Simulation summary

## spinel CdCr2S4 [Fd-3m], spins ferromagnetic
DFT-PBEsol results
max. atomic spin moment m$_s$: 2.685 μ_B
experimental value: CdCr2S4 (normal cubic spinel, Fd-3m): ordered moment = 3 μB (single crystal, for Cr, 2 K, SQUID magnetometry)

## tungsten aluminum nitride WAlN$_2$ [P6$_3$/mmc]
PET-MAD-S 1.6 (machine-learned potential) results
bulk modulus B$_0$: 321 GPa

## CsI [Fm-3m]
DFT (LDA) results
reciprocal of the direction-averaged inverse hole effective mass: 1.092 m₀

## cadmium zinc nitride Cd$_2$ZnN$_2$ [I4/mmm], uniaxially strained by +1.5% along [110]
DFT-PBEsol results
volume: 14.5 Å^3/atom

## Ru$_6$Ir intermetallic [P$\bar{3}$m1], biaxially strained by +0.8% in the (10$\bar{1}$0) plane
SevenNet-0 (machine-learned potential) results
volume: 14.1 Å^3/atom

## Li$_2$ZnOSe [P4/mmm], uniaxially strained by +2.4% along [100]
DFT-PBE results
c-axis lattice parameter: 4.052 Å
mass density: 4.428 g/cm^3
avg. NN distance r$_{NN}$: 2.171 Å
shortest Li–neighbor distance in the first coordination shell: 1.980 Å
maximum distance from Li to its first-shell neighbors: 2.035 Å
average transverse strain: -0.538 %

## InGa2AlS6 [R3]
SevenNet-0 (machine-learned potential) results
bulk modulus B$_0$: 74 GPa

## post-perovskite CaPtO$_3$
HSE03 results
computed band gap: 2.86 eV

## Ca4CSeI2 [No. 12]
MACE-MPA-0 (machine-learned potential) results
lowest zone-center optical phonon frequency (negative if imaginary): 59.15 cm^-1

## Mo$_3$S$_4$Se$_2$, two-dimensional (2D) nanosheet
DFT-r2SCAN results
remark: doubtful
ionization potential: 6.19 eV

## TiSi$_3$O$_8$ [P$\bar{3}$m1], P3m1 chemical order, 20% hetero-pairs
rigid-ion Morse (force field) results
volume: 18.4 Å^3/atom

## SnGeSeTe, two-dimensional (2D) nanosheet, uniaxial strain ε$_{xx}$ = +3%, x ∥ shortest lattice vector
HSE06@PBE results
remark: doubtful
ionization potential: 4.98 eV

## SnGe7Se8 [Cm], +2.4% biaxial strain in the (001) plane
r²SCAN+rVV10 results
volume: 25.1 Å^3/atom

## Ni$_2$GeSi [P2$_1$], +2% biaxial strain parallel to (001), zero out-of-plane strain
PET-OMat-S (machine-learned potential) results
strain energy per atom: 9.084 meV atom⁻¹
mean in-plane stress (negative in compression): 5.565 GPa

## CdF2, sheet, +3% biaxial strain in its plane
DFT (LDA) results
average electron effective mass: 0.53 m₀

## Ir$_{11}$Ni intermetallic [P$\bar{6}$m2], uniaxially strained by +1.2% along [1$\bar{1}$00]
DFT-PBE results
lattice constant a: 2.759 Å
c-axis lattice parameter: 26.38 Å
mass density: 20.90 g/cm^3
avg. NN distance r$_{NN}$: 2.693 Å
shortest Ir–neighbor distance in the first coordination shell: 2.594 Å
maximum distance from Ir to its first-shell neighbors: 2.759 Å

## LiSbSe2 [R-3m]
DFT (LDA) results
reciprocal of the direction-averaged inverse hole effective mass: 0.693 m₀

## Hf2Zr3N5 [I4/mmm]
SevenNet-0 (machine-learned potential) results
volume: 12.1 Å^3/atom

## Si3Ge2Sn [P3m1]
GFN1-xTB (tight binding) results
volume: 24.3 Å^3/atom

## CuAlSSe [R3m], biaxially strained by -0.75% in the (11$\bar{2}$0) plane
PET-MAD-S 1.6 (machine-learned potential) results
remark: without LO-TO splitting
top zone-centre optical mode: 525 cm^-1

## TiCoNi$_2$Al$_2$ intermetallic [Amm2], uniaxially strained by +1.6% along [010]
MACE-MPA-0 (machine-learned potential) results
volume: 12.6 Å^3/atom

## 4H-SiC [P63mc]
MACE-MPA-0 (machine-learned potential) results
lowest zone-center optical phonon frequency (negative if imaginary): 186.3 cm^-1

## VZn$_2$Al intermetallic [P4/mmm], -3% biaxial strain parallel to (100), zero out-of-plane strain
DFT-PBE results
density of states N(E) averaged over approximately E$_F$ ± 0.2 eV: 0.326 states/eV per atom
avg. Fermi velocity v$_F$: 4.507 10⁵ m/s
strain energy per atom: 26.16 meV atom⁻¹
mean in-plane stress (negative in compression): -10.20 GPa

## Cd$_3$SeTe$_2$ [C222], biaxially strained by -4.5% in the (100) plane
DFT-r2SCAN results
lattice constant a: 4.776 Å
unit cell dimension b: 7.270 Å
c-axis lattice parameter: 9.804 Å
mass density: 6.550 g/cm^3
avg. NN distance r$_{NN}$: 2.738 Å
shortest Se–neighbor distance in the first coordination shell: 2.681 Å